First-principles data

MgZnO2 (Pmn21) by PBE → energy relative to the ordered Pm structure -1.746 meV per atom
SbNiO3 (P4mm) by LDA → mean density of states in a window of roughly ±0.4 eV centred on EF 0.411 states/eV per atom
NaNbO3 (R3c) by PBEsol → mass per unit volume 4.575 g/cm^3, a-axis length 5.481 Å, unit-cell edge length c 13.72 Å; vs lab value: a = 5.486, c = 13.73 Å (84 K, diffraction); NaNbO3 (orthorhombic, Pbcm): density 4.55 g/cm³
Ca2PbF6 (P-3m1), +1% biaxial strain in the (11-20) plane by PBE → E(ε) − E(0) 0.962 meV per atom, avg. in-plane stress (+ = tension) 1.020 GPa
Ta2NbWC4 (P-6m2), -3% biaxial strain in the (0001) plane, other dimensions held by PBE → mean density of states in a window of roughly ±0.2 eV centred on EF 0.607 states/eV per atom
ZrTaC2 (P4/mmm) by PBEsol → elastic stiffness c13 112.8 GPa, elastic stiffness c33 665.3 GPa, elastic stiffness c44 186.3 GPa, Poisson's ratio (Hill) 0.205, longitudinal sound velocity vl (polycrystalline) 7.386 km/s, polycrystalline transverse sound velocity 4.497 km/s
NbV2Si6 (C222) by TPSS → mean density of states in a window of roughly ±0.2 eV centred on EF 0.480 states/eV per atom
Ga4GeO8 (C2/m), on the lattice of In4GeO8 by PBE → effective mass of electrons 0.16 m_0
ZrGeO4 (Pmn21) by RPBE → harmonic mean of the directional hole effective masses 1.891 m_0
CuIn2Te4 (I-4) by PBEsol → mean density of states in a window of roughly ±0.2 eV centred on EF 0.511 states/eV per atom
TaNbN2 (P4/mmm) by WC → theoretical electronic band gap 0.00 eV
NaLiNb2O6 (R3) by PBE → theoretical electronic band gap 3.18 eV
cubic PTO (Pm-3m) by HSE06 → theoretical lowest direct bandgap 2.753 eV
Fe14CoNi (Cmmm), -1% biaxial strain in the (001) plane by EAM (force field) → V/N 11.5 Å³ per atom
AuAlCr4S8 (F-43m), spins ferromagnetic by PBE → net magnetic moment μ 0.86 μB per atom
HfZr2NbO8 (P-4m2) by PBE (remark: doubtful: the average over energy may be far from the value at the Fermi level itself, and can even change the other way) → mean density of states in a window of roughly ±0.4 eV centred on EF 0.256 states/eV per atom
PbZrO3 (P4mm), +3.6% biaxial strain in the (100) plane by PBEsol → unit-cell edge length c 4.404 Å, mass per unit volume 7.663 g/cm^3, mean NN distance 2.120 Å, minimum first-shell distance around Zr 1.941 Å, first-shell Zr bond distance (max.) 2.463 Å, lattice strain Δd/d0 of the (100) planes -2.390 %; vs lab value: unstrained PbZrO3 (Pbam): density 8.3 g/cm³
Li2TaNbO6 (R3), +1.2% biaxial strain in the (0001) plane by PET-OMAD-S (machine-learned potential) → E(ε) − E(0) 1.995 meV per atom, avg. in-plane stress (+ = tension) 2.487 GPa
cubic Laves phase SrPd2 (Fd-3m) by PET-OMat-S (machine-learned potential) → longitudinal sound velocity vl (polycrystalline) 3.855 km/s, polycrystalline transverse sound velocity 1.954 km/s, ΘD (elastic) 237.1 K
Li4NbAg3O8 (C2/m), on the lattice of Li4NbCu3O8 by r2SCAN (remark: doubtful) → mean density of states in a window of roughly ±0.4 eV centred on EF 0.361 states/eV per atom
Li4MnCo3O8 (R-3m), -1% biaxial strain in the (0001) plane by HSE06 → maximum local spin moment 1.940 μB
Sn2TaNb3Ge4Sb2 (I4mm) by SevenNet-l3i5 (machine-learned potential) → elastic stiffness c44 66.32 GPa, Poisson's ratio (Hill) 0.302, longitudinal sound velocity vl (polycrystalline) 4.880 km/s, polycrystalline transverse sound velocity 2.598 km/s, ΘD (elastic) 323.5 K
KOs2S6 (Fd-3m), at 4 GPa by r2SCAN → V/N 22.1 Å³ per atom
Bi2InGaO6 (R3) by PBEsol → harmonic mean of the directional hole effective masses 1.289 m_0